According to PET-OMAD-S (machine-learned potential), TaTiSi<sub>2</sub> (space group Cmmm, orthorhombic) has a lowest Γ-point phonon frequency excluding acoustic modes (imaginary reported as negative) of -56.31 1/cm.
According to DFT (r2SCAN), barium iron tantalate (space group P4/mmm, tetragonal) has a N(E) within ~0.2 eV of E<sub>F</sub> of 0.139 states/eV per atom, a spin polarization near E<sub>F</sub> of -66.55 % and a largest local magnetic moment (spin contribution) of 3.984 μ_B.
As measured, unstrained BP (F-43m) has a volume of 11.68 Å³/atom (diffraction). At the PET-OMat-S (machine-learned potential) level, zinc-blende BP (space group F-43m) (-1.5% uniaxial strain along [111]) shows a cell volume per atom of 11.6 A^3/atom.
According to PBE0@PBE, InAl<sub>2</sub>N<sub>3</sub> (space group Cm, monoclinic) (biaxial ε<sub>∥</sub> = +3%, (010) plane) has a calculated electronic band gap of 2.97 eV.
Experimentally, Ca2FeMoO6 (P21/c) has an ordered moment of 4 μB (for Fe, neutron diffraction). At the PBE+U level, double perovskite Ca2FeMoO6 shows a largest local magnetic moment (spin contribution) of 3.730 μ_B.
At the DFT (LDA) level, MgLaYO<sub>4</sub> (space group I4mm, tetragonal) shows a calculated minimum direct band gap of 2.741 eV.
Experiment gives unstrained LaAlO3 (perovskite, R-3c) a band gap of 5.6 eV. At the HSE06@PBE level, rhombohedral perovskite LAO (+3% biaxial strain parallel to (11-20), zero out-of-plane strain) shows a calculated minimum direct band gap of 5.524 eV.
In the lab, Zn (P63/mmc) shows a highest zone-centre phonon of 4.57 THz (hcp, 80 K, Γ3+ mode). At the PET-OMat-S (machine-learned potential) level, hcp zinc (remark: without LO-TO splitting) shows a highest optical phonon frequency at Γ of 169 1/cm.
According to DFT (PBEsol), SnGe<sub>2</sub>SiO<sub>8</sub> (space group C2/m, monoclinic) has an electron effective mass of 0.26 m₀.
At the DFT (PBE) level, AgNi<sub>2</sub>Sn (space group Fm-3m, cubic) shows a N(E) within ~0.2 eV of E<sub>F</sub> of 0.582 states/eV per atom and a ⟨v<sub>F</sub>⟩ of 6.055 10⁵ m/s.
According to PET-OMat-S (machine-learned potential), Pd4Pt2Si3 (space group Amm2) has a cell volume per atom of 14.6 A^3/atom.
According to DFT (LDA), MoAl2 (space group I41/amd) has a N(E) within ~0.4 eV of E<sub>F</sub> of 0.796 states/eV per atom.